Simulation summary

Mo3Al2C [P4132], Cr substituting for Mo, 1 in 12 by GGA-PBEsol -> energy of substitution 0.16 eV
NaPSe3 [P-1] by HSEsol -> calculated Eg^dir 2.076 eV
monoclinic CdHgZnS3 [P2_1], (1 0 0) surface, film thickness 18.1 Å by r2SCAN+D3(BJ) -> ionization energy 6.06 eV
orthorhombic ordered LaPd2Ga0.5Al1.5 [C222], neutral Pd vacancy (site 1 of 3), cell size N_atoms = 30 by GGA-PBEsol -> DOS near EF (about ±0.4 eV) 0.614 states/eV per atom
rhombohedral InBiSe2 [R3m], (11-20) surface, film thickness 4.2 Å by HSE06 hybrid DFT -> surface energy γ 0.18 J/m2
monoclinic ordered Sr0.75Ca0.25ZnO2 [Pm] by GGA-PBEsol (remark: doubtful) -> orientationally averaged effective hole mass (harmonic average) 3.243 mₑ
rhombohedral ordered GaSe0.5S0.5 [R3m], two-dimensional structure, 2-layer-thick film by PBEsol+D3(BJ)+SOC (remark: doubtful) -> ionization energy 5.44 eV
monoclinic NpSeO5 [P2_1/m], two-dimensional structure, 1 monolayer by r2SCAN+D3(BJ) (remark: doubtful) -> calculated E_gap 0.89 eV
orthorhombic V4Pd [Fmmm], (0 1 0) surface, film thickness 8.5 Å by GGA-PBEsol -> surface energy γ 2.44 J/m2
MgRuGa, thin film exposing the (100) face, slab thickness of about 10 Å, surface indexed in the ordered cell by GGA-PBEsol -> DOS near EF (about ±0.2 eV) 0.585 states/eV per atom
hexagonal La6CoZn2 [P-62m] by HSE06 hybrid DFT -> DOS near EF (about ±0.4 eV) 0.978 states/eV per atom
monoclinic NbW2 [P2_1/m] by GGA-PBEsol -> incompressibility 273 GPa
tetragonal Ni3Cu [P4/mmm] by mBEEF -> DOS near EF (about ±0.2 eV) 0.871 states/eV per atom, mean magnitude of the group velocity on the Fermi surface 3.299 10⁵ m/s, spin polarisation of the electronic states near the Fermi level -64.27 %, maximum local spin moment 0.782 μ_B
Ba2RuAlO6 [R-3m] by HSE06 hybrid DFT (remark: not the ground state) -> calculated maximum gap around the Fermi energy 2.012 eV, calculated occupied-unoccupied gap 2.012 eV, maximum local spin moment 1.799 μ_B
monoclinic SnCl2 [C2/m] by HSE06 hybrid DFT -> calculated maximum gap around the Fermi energy 2.922 eV, calculated occupied-unoccupied gap 2.922 eV [experiment: SnCl2 (Pnma): band gap = 3.9 eV (300 K, diffuse reflectance)]
trigonal ordered Sc0.375In0.25Al0.375N [P3m1], neutral N vacancy (next to 3 Al and 1 In), pure-element reservoirs, 48-atom supercell by r2SCAN meta-GGA -> E_f 4.32 eV
polar orthorhombic ZrO2, Y substituting for Zr, 1 of 8 replaced by GGA-PBEsol -> calculated maximum gap around the Fermi energy 3.797 eV, calculated occupied-unoccupied gap 0.000 eV [experiment: undoped ZrO2 (P21/c): band gap = 5.5 eV]
monoclinic Pb3Sn2Se2Te3 [C2/m], (1 0 0) surface, film thickness 19.1 Å by SCAN+rVV10 -> E_vac − E_CBM 4.12 eV
HgGeF6 [R-3], neutral Li interstitial, 32-atom cell, from the pure elements by HSE06 hybrid DFT (remark: doubtful: it includes the strain energy of another functional's geometry) -> E_f -2.35 eV
Cd4SnS3Te2 [Cm], neutral Te vacancy (next to 3 Cd and 3 Sn), 30-atom cell by optB88-vdW -> DOS near EF (about ±0.4 eV) 0.180 states/eV per atom
orthorhombic Zr4IrRhCo2 [Amm2] by r2SCAN meta-GGA -> calculated E_gap 0.00 eV
tetragonal Cs2MgBr2Cl2 [I4/mmm] by GGA-PBEsol -> ΔHf -1.95 eV/atom
orthorhombic TiPtSi2 [Pmn2_1], (0 1 0) surface, film thickness 11.1 Å by HSE06 hybrid DFT -> DOS near EF (about ±0.2 eV) 0.516 states/eV per atom
Ba2Au3Zn4Sn [C222], Cd substituting for Zn (site 2 of 3), 1 in 12 by r2SCAN meta-GGA -> cell length a 6.557 angstrom, cell length b 6.577 angstrom, c 10.90 angstrom, mean distance between the dopant and its 4 nearest neighbours 2.788 angstrom, relative change in volume per atom 1.177 %
rhombohedral ordered Sc2AgIn0.5Al0.5 [R-3m], (10-10) surface, film thickness 7.0 Å by r2SCAN meta-GGA -> calculated E_gap 0.00 eV
D022 VAl3, Sc substituting for Al (site 1 of 2), 1 of 27 replaced by GGA-PBEsol (remark: doubtful: the average over energy may be far from the value at the Fermi level itself, and can even change the other way) -> DOS near EF (about ±0.4 eV) 0.366 states/eV per atom
monoclinic Y4CNSe2 [P2/m], neutral Y self-interstitial, pure-element reservoirs, 32-atom supercell by SOGGA (remark: doubtful: it includes the strain energy of another functional's geometry) -> E_f 4.89 eV
monoclinic AuAg6Zn2 [C2/m], (0 0 1) surface, film thickness 9.5 Å by HSE06 hybrid DFT -> vacuum work function 4.20 eV
cubic Hf2MnIr [Fm-3m], Cu substituting for Ir, 1 of 8 replaced by GGA-PBEsol -> energy of substitution 1.94 eV
tetragonal SrMnSi [P4/nmm], (1 0 0) surface, film thickness 7.9 Å by GGA-PBEsol -> average nearest-neighbour interatomic distance 2.574 angstrom, separation of the film's two opposite outermost atomic planes 6.221 angstrom, shortest interatomic distance d_min 2.267 angstrom
monoclinic HfSbTe4 [C2/m] by HSE03 -> calculated E_gap 0.00 eV
monoclinic Fe2Pt2Ni5 [C2/m] by GGA-PBEsol -> shortest interatomic distance d_min 2.434 angstrom